Simulation summary

DFT-HSE06 predicts that NaMnCl₃ (sodium manganese trichloride) (R3̄, #148) (ε_biax = +3% in the (112̄0) plane, all other strains zero) has a theoretical band gap of 5.01 eV.
r2SCAN+rVV10 gives InMoO₄F (C2/m, #12) (under uniaxial strain of -3% in the [001] direction) (remark: doubtful: it relaxed to a cell whose proportions differ from the given one's by over 8%) a theoretical band gap of 4.40 eV.
r2SCAN0 predicts that YSc₄AlN₆ (P3̄m1, #164) has a theoretical band gap of 1.97 eV.
In experiments on YZnAsO (P4/nmm), the band gap is 1.9 eV (optical). DFT-r2SCAN gives YZnAsO (P4/nmm, #129) a theoretical band gap of 1.61 eV.